BaSrGe4As4 in P2/m was studied in r2SCAN+rVV10, where its mean atomic volume equals 24.5 Å^3/atom. Within HSE06 hybrid DFT, A15 V$_{3}$Ir in Pm-3n, No. 223 (under uniaxial strain of -1.5% in the [001] direction) is found to have a mean atomic volume of 13.1 Å^3/atom. Measurements on unstrained V3Ir (Pm-3n) find a volume of 13.70 Å³/atom (diffraction). Within DFT-LDA, Ba$_{2}$Ag$_{2}$S$_{2}$Se in C2/m, No. 12 is found to have a mean atomic volume of 26.7 Å^3/atom. TiPdZn$_{2}$ in Pmmn, No. 59 was studied in r2SCAN meta-GGA, where its mean atomic volume equals 14.5 Å^3/atom. Within DFT (PBEsol), CaGeTe$_{2}$ in R-3m, No. 166 is found to have a mean atomic volume of 28.7 Å^3/atom. Within rev-vdW-DF2, SrCaPd$_{2}$Si$_{2}$ in P4mm, No. 99 is found to have a mean atomic volume of 21.5 Å^3/atom. Ba2CaPbSe4 in P2/m was studied in DFT (PBEsol), where its mean atomic volume equals 30.9 Å^3/atom. PbCrF6 in R-3 was studied in DFT (PBEsol) (remark: doubtful), where its mean atomic volume equals 15.3 Å^3/atom.